DFT results

TiPdP in P-62m by HSE -> N(E) within ~0.2 eV of EF 0.487 states/eV per atom
YNi3Mn2 in P6/mmm by r²SCAN -> net magnetization 1.4 Bohr magnetons per atom
ZnO2 in Pa-3, +1% biaxial strain in the (001) plane by r²SCAN -> lowest zone-center optical phonon frequency (negative if imaginary) 128.9 cm⁻¹
tetragonal CdMgO2 in I-42d by r²SCAN -> harmonic average of the effective mass of holes over crystal directions 1.021 mₑ
triclinic SnCoCl5F in P1, P = 1 GPa by HSE (remark: without LO-TO splitting) -> ω_max(Γ) 420 cm⁻¹
rhombohedral GaIn6SbAs6 in R3m by HSE12 -> computed electronic band gap 0.5 eV
rhombohedral AlRuBiLaO6 in R3 by SevenNet-0 (machine-learned potential) (remark: without LO-TO splitting) -> ω_max(Γ) 661 cm⁻¹
rhombohedral AlBP2 in R3m by PBE0 -> computed electronic band gap 2.0 eV
tetragonal CuNi3Co2 in P4/mmm by EAM (force field) -> average volume per atom 11 Å³ per atom
Pt2ZnCu5 in I4/mmm by GGA-PBEsol -> lowest zone-center optical phonon frequency (negative if imaginary) 76.31 cm⁻¹, ρab (phonon-limited, 300 K) 3.378 uOhm cm, phonon-limited electrical resistivity ρc at 300 K 4.227 uOhm cm, electron-phonon coupling constant λ 0.101, electron mean free path at 300 K 37.03 nm
cubic CuRhYMg in F-43m by GGA-PBEsol -> N(E) within ~0.2 eV of EF 0.605 states/eV per atom, average electron speed at the Fermi level 5.514 10⁵ m/s, shear modulus (VRH average) 27.38 GPa, aggregate Young's modulus Y (VRH) 75.05 GPa, C11 123.7 GPa, C12 82.87 GPa
In5Ga2P3As4 in R3m by PET-OMAD-S (machine-learned potential) -> compression modulus 61 GPa
trigonal VWC2 in P31m by GGA-PBEsol (remark: without LO-TO splitting) -> ω_max(Γ) 785 cm⁻¹
Na4AgF4Br in Cm by HSE -> computed electronic band gap 4.1 eV
trigonal FeSc5Po6 in P-31m by WC (remark: not the ground state) -> computed electronic band gap 0.0 eV
tetragonal ZnAu2Sc2Mg3 in P-4m2 by r²SCAN -> formation energy -0.5 eV/atom
tetragonal Al2SrSe4 in P4/nbm by GGA-PBEsol -> formation energy -1.3 eV/atom
GaBN2 in Cm by PET-OMAD-S (machine-learned potential) -> speed of sound (longitudinal, polycrystalline) 9.352 km/s, vt (polycrystal) 5.505 km/s, θD from elastic constants 892.5 K
monoclinic Ni2FeTe4 in C2/m, +3% biaxial strain parallel to (001) by HSE -> lowest zone-center optical phonon frequency (negative if imaginary) 28.59 cm⁻¹
orthorhombic SiS2 in C222_1 by r2SCAN+D4 -> lowest zone-center optical phonon frequency (negative if imaginary) -45.47 cm⁻¹, ε∞ (isotropic average) 4.913, static refractive index n(0) averaged over directions 2.216
trigonal Hg2Pt3 in P-3m1 by r²SCAN -> lowest zone-center optical phonon frequency (negative if imaginary) 31.44 cm⁻¹
trigonal AgYTe2 in P-3m1 by TM -> average volume per atom 28 Å³ per atom
hexagonal Al2NiAuTi2 in P-6m2 by PET-OMat-S (machine-learned potential) -> lowest zone-center optical phonon frequency (negative if imaginary) 66.28 cm⁻¹
hexagonal MoTe2, -1.5% uniaxial deformation along [1-100] by LDA -> average volume per atom 24 Å³ per atom [observed: unstrained MoTe2 (P63/mmc): volume 24.96 Å³/atom (diffraction)]